[ωB97X] Mg2ZnO3 in P4/nmm, -1.5% uniaxial strain along [100]: calculated band gap = 9.14 eV
[SCAN+rVV10] YCo2Ag in P4/mmm, No. 123 (remark: doubtful: it relaxed to a cell whose proportions differ from the given one's by over 8%): energy of formation = 0.09 eV per atom
[HLE17] Cs2Na2SeTe in P4mm, No. 99: calculated band gap = 3.03 eV
[PBEsol+DMFT] MnGa4 in Im-3m, No. 229, ε_biax = -1% in the (111) plane: calculated band gap = 0.00 eV [measured: unstrained MnGa4 (Im-3m): band gap 0 eV (a metal, no gap)]
[MACE-MPA-0 (machine-learned potential)] K2Na2PbO4 in C2/m, No. 12 (remark: without LO-TO splitting): top optical phonon = 453 cm⁻¹
[PET-OMAD-S (machine-learned potential)] RbScO2 in P63/mmc, +1% uniaxial strain along [1-100]: volume = 14.4 Å³ per atom [measured: unstrained RbScO2 (P63/mmc): volume 14.63 Å³/atom (diffraction)]
[PET-MAD-S 1.6+D3(BJ) (machine-learned potential)] ordered Zn0.75Cd0.25At2 in P-3m1, No. 164: bulk modulus = 23 GPa
[HSE06 hybrid DFT] BaGe2Br6 in C2/m, on the lattice of PbGe2Br6: calculated band gap = 3.27 eV
[DFT (PBEsol)] HfTi2B6 in P6/mmm, No. 191: energy of formation = -1.09 eV per atom
[PET-MAD-S 1.6 (machine-learned potential)] alpha-silver gallium oxide in R-3m, No. 166, -2% [0001] uniaxial strain: energy relative to the unstrained cell = 5.927 meV/atom, uniaxial stress, positive in tension = -7.942 GPa
[r2SCAN meta-GGA] TaTiCN in R3m: resistivity times mean free path, ρλ (in the basal plane) = 7.007 10⁻¹⁶ Ω m², resistivity times mean free path, ρλ (along c) = 13.76 10⁻¹⁶ Ω m²
[HSE03] MgHgZn2Se4 in P3m1, No. 156: mean electron mass = 0.11 electron masses